crystal & symmetry & case & theory & result & lab value \\
\hline
IrPdGe & P4/nmm, No. 129 & - & PBEsol & cell length a 3.837 angstrom; c lattice constant 6.277 angstrom & - \\
Li₅ReN₄ & Pmmn, No. 59 & - & r2SCAN & cell length a 6.605 angstrom; lattice parameter b 6.674 angstrom; c lattice constant 4.863 angstrom & a = 6.726, b = 6.632, c = 4.896 Å (293 K, powder X-ray diffraction, on the paper's own axes) \\
HfVAu₄ & P4/mmm, No. 123 & - & PBEsol & cell length a 3.465 angstrom; c lattice constant 8.509 angstrom; mass per unit volume 16.53 g/cm^3; average nearest-neighbor distance 2.780 angstrom; shortest interatomic contact 2.729 angstrom & - \\
MnAl & Pm-3m & Sb substituting for Al, 1 in 16 & PBEsol & cell length a 2.924 angstrom; ⟨dNN⟩ (dopant site, 8-fold coordination) 2.554 angstrom; per-atom volume change ΔV/V0 1.102 % & - \\
PbSe₂ & I4/mcm, No. 140 & substitutional sodium impurity at the lead site, 1 in every 8 substituted & r2SCAN & cell length a 6.417 angstrom; c lattice constant 7.865 angstrom; ⟨dNN⟩ (dopant site, 8-fold coordination) 3.178 angstrom; per-atom volume change ΔV/V0 -1.075 % & - \\
Si8Ge3Sn5 & P1 & Pb substituting for Si (site 5 of 8), 1 in 16 & r2SCAN & cell length a 4.163 angstrom; lattice parameter b 9.294 angstrom; c lattice constant 10.97 angstrom; ⟨dNN⟩ (dopant site, 4-fold coordination) 2.634 angstrom; per-atom volume change ΔV/V0 2.458 % & - \\
Ni₁₂P₅ & P1̄, No. 2 & - & PBEsol & cell length a 5.006 angstrom; lattice parameter b 6.520 angstrom; c lattice constant 6.520 angstrom & - \\
K₂MgGeS₄ & C2, No. 5 & - & HSE06 & cell length a 9.803 angstrom; lattice parameter b 8.620 angstrom; c lattice constant 7.035 angstrom; mass per unit volume 2.358 g/cm^3; average nearest-neighbor distance 2.492 angstrom; interaxial angle β in the conventional cell 134.0 deg & - \\